First-principles data

## MnCoNiTl intermetallic (F-43m, #216), at the lattice parameters of MnCoNiSn
GGA-PBEsol results
calculated band gap: 0.00 eV

## nickel platinum arsenide (NiPtAs2) (P-3m1, #164)
SevenNet-0 (machine-learned potential) results
volume: 16.3 Å³ per atom

## V2MoRh intermetallic (P4/mmm, #123)
GGA-PBEsol results
energy of formation: -0.23 eV per atom

## ZnBeGe2N4 (I-4, #82)
r²SCAN results
volume: 10.2 Å³ per atom

## barium copper silver oxide (Ba2Cu3AgO4) (C2/m, #12), at p = 1.5 GPa
r2SCANh results
calculated smallest direct gap: 2.675 eV

## Al2GaN2P (P3m1, #156), ε_[11-20] = -1.5%, uniaxial
GGA-PBEsol results
remark: doubtful
Drude plasma energy (mean over directions): 2.428 eV

## Nb4VMo (P-3m1)
SG4 results
calculated band gap: 0.00 eV

## nickel palladium oxide (NiPd2O4) (Cmmm, #65)
RPA@r2SCAN results
energy of formation: -0.40 eV per atom

## TaNO (I4_1md, #109), -4.5% (001) biaxial strain
GGA-PBEsol results
remark: without LO-TO splitting
top optical phonon: 814 cm⁻¹
measured: unstrained TaNO (P21/c): highest zone-centre phonon = 835 cm⁻¹ (powder, Raman at ambient conditions)

## Hf3SnSe6Te2 (P2/m)
rVV10 results
bulk modulus: 31 GPa

## niobium silicide (Nb5Si) (Cmmm, #65)
HSE results
calculated band gap: 0.00 eV

## AgBS2 (I-42d, #122)
SevenNet-l3i5 (machine-learned potential) results
lowest optical phonon at the zone centre (negative if imaginary): 41.34 cm⁻¹

## magnesium orthogermanate (Imma, #74)
SevenNet-l3i5 (machine-learned potential) results
volume: 10.6 Å³ per atom
measured: Mg2GeO4 (Fd-3m): volume = 10.01 Å³/atom (diffraction)

## GaInB2N4 (I-42m, #121)
GGA-PBEsol results
mean electron mass: 0.28 electron masses

## In2NP (P3m1, #156), -0.75% (0001) biaxial strain
r²SCAN results
strain normal to the (0001) plane: 0.507 %

## Li5HF4 (R-3m, #166), +3% (0001) biaxial strain
r²SCAN results
lowest optical phonon at the zone centre (negative if imaginary): 109.1 cm⁻¹
mean electronic relative permittivity: 2.219
long-wavelength refractive index (mean over directions): 1.490
birefringence (extraordinary less ordinary index): -0.044